DFT results

Compound & Symmetry & System & Functional & Remark & Calculated E_gap [eV] & expt. \\
\hline
SrCa2Tl2As4 & C2/m & - & HISS & - & 0.67 & - \\
GaTaO4 & C2/m & - & HSE06 & - & 5.85 & GaTaO4 (P2/c): band gap = 4.61 eV (powder, diffuse reflectance) \\
Al2GeSe & I-42d & - & EV93 & - & 1.62 & - \\
rhombohedral As1 In1 O3 & #160 & - & HSE06 & - & 4.24 & - \\
triclinic Ag1 Cl12 Nb2 & #2 & - & rVV10 & - & 0.00 & - \\
orthorhombic Co1 Mn1 Ru1 Sn1 & #47 & - & optB88-vdW & - & 0.00 & - \\
CaNiZnSi2 & I-4m2 & - & MS2 & - & 0.00 & - \\
VB2 & R-3m & +1.6% uniaxial strain along [0001], other dimensions held & vdW-DF3-opt1 & - & 0.00 & unstrained VB2 (phase not stated): band gap = 0 eV (metallic, no gap) \\
Sr4Se3Te & I4/mmm & - & r2SCAN & - & 2.50 & - \\
tetragonal Sn1 Ti1 & #139 & - & HSE06 & - & 0.00 & - \\
monoclinic ordered Hf0.5Ti0.5Se2 & #4 & - & rVV10 & doubtful: the gap is so narrow that the bands may be crossed or inverted & 0.08 & - \\
orthorhombic ordered Ti0.25Zr0.75N & #47 & - & HSE12s & - & 0.00 & - \\
hexagonal As1 Ba1 Cu1 & #187 & - & HSE06 & - & 0.64 & - \\
Hf2Zr2N3 & I4/mmm & on the lattice of Hf2Nb2N3 & r2SCAN+rVV10 & - & 0.00 & - \\
cubic Ag1 Br6 Cs2 Y1 & #225 & - & r2SCAN & - & 3.87 & - \\
Be3Zn3S5Se & P3m1 & - & LDA & - & 1.97 & - \\
tetragonal Ag1 Al1 Zn2 & #119 & - & rVV10 & - & 0.00 & - \\
LaCa & R-3m & - & HSE03 & - & 0.00 & - \\
tetragonal Co3 Cu1 & #123 & - & PBEsol & - & 0.00 & - \\
monoclinic Bi1 Ga1 Ge2 Se5 & #8 & - & GW (G0W0@r2SCAN) & - & 0.96 & - \\
orthorhombic Pb8 S1 Se6 Te1 & #65 & - & HSE06 & - & 0.76 & - \\
chalcopyrite ZnGeP2 & I-42d & +2.4% biaxial strain in the (001) plane & r2SCAN & - & 1.30 & unstrained ZnGeP2 (chalcopyrite, I-42d): band gap = 2.2 eV (0 K, direct) \\
Ca3MgO4 & Pmmm & - & optB88-vdW & - & 3.95 & - \\
MgSnAsSb & R3m & - & HSE06 & - & 0.62 & - \\
Ti2CS & R3m & - & HSE06 & - & 0.00 & Ti2CS (MAX phase, P63/mmc): band gap = 0 eV (a metal, no gap) \\
monoclinic Cu1 Hg2 In1 S4 & #8 & - & r2SCAN & - & 0.00 & - \\
trigonal As2 C2 Hf1 Ti3 & #156 & - & OFR2 & - & 0.00 & - \\
trigonal As1 Ga3 N1 P1 & #156 & P = 10 GPa & HSE06 & - & 0.00 & - \\
rhombohedral Au2 Ga1 Sb1 & #160 & - & r2SCAN & - & 0.00 & - \\
Sr2HfSe4 & Pbam & - & TASK & - & 2.16 & - \\
monoclinic Ba2 Cd3 O6 Zn1 & #5 & - & PBEsol & - & 0.56 & - \\
monoclinic Au4 Ca3 P4 Sr1 & #12 & - & HSE06 & - & 0.00 & - \\